compound & space group & experiment & method & result \\
\hline
olivine-type NaLuSiO$_4$ & - & - & HSE06 & magnetic moment 0.00 μB/atom \\
Bi(OH)F₂ & No. 1 & - & an optimally tuned hybrid with spin-orbit coupling & theoretical band gap 5.86 eV \\
WO$_3$ (tungsten trioxide) & C2, #5 & WO3 (P21/c): formation enthalpy = -842.9 kJ/mol & r²SCAN+rVV10 & formation energy -2.33 eV/atom \\
CrP$_2$O$_6$ & I4$_1$22, #98 & - & PBE & magnetic moment 0.44 μB/atom \\
Li$_2$MgPd$_2$As$_2$ & R-3m, #166 & - & r2SCAN & density 5.63 g/cm³; cohesive energy 3.28 eV/atom; states at Fermi level 0.49 per eV per atom \\
CsLiP2O6 & I-42m & CsLiP2O6 (Fdd2): volume = 15.19 Å³/atom (296 K, diffraction) & r2SCAN & volume 16.5 Å³/atom \\
Ag$_3$VTe$_4$ & P-43m, #215 & - & HSE06 & theoretical band gap 1.27 eV \\
Fr₂IBr₅ & C2/m, no. 12 & - & r²SCAN+rVV10 & volume 38.5 Å³/atom \\